Computed values

1. Pb2ZrNbO6 (space group P4/mmm): SevenNet-0 (machine-learned potential) atomic volume 14 Å^3/atom
2. cubic perovskite lead zirconate: RPBE atomic volume 15 Å^3/atom; vs experiment: PbZrO3 (Pbam): volume 14.25 Å³/atom (300 K, diffraction)
3. Ba2LaNbO6 (space group C2/m), ε_[001] = +3%, uniaxial: vdW-DF-cx atomic volume 16 Å^3/atom; vs experiment: unstrained Ba2LaNbO6 (C2/m): volume 15.61 Å³/atom (300 K, diffraction)
4. Ba2TiO4 (space group I4/mmm): DFT-PBEsol atomic volume 15 Å^3/atom; vs experiment: Ba2TiO4 (P21/c): volume 17.61 Å³/atom (diffraction)
5. RuNi2Cu2 (space group I4/mmm): DFT-PBEsol atomic volume 11 Å^3/atom
6. HgZn5S4Se2 (space group Cm), biaxial ε∥ = +1%, (001) plane: DFT-PBE atomic volume 23 Å^3/atom
7. cubic perovskite barium zirconate: DFT-PBE atomic volume 15 Å^3/atom; vs experiment: volume 14.73 Å³/atom (diffraction)
8. B11 ZrAg (space group P4/nmm): DFT-r2SCAN atomic volume 20 Å^3/atom; vs experiment: volume 19.85 Å³/atom (diffraction)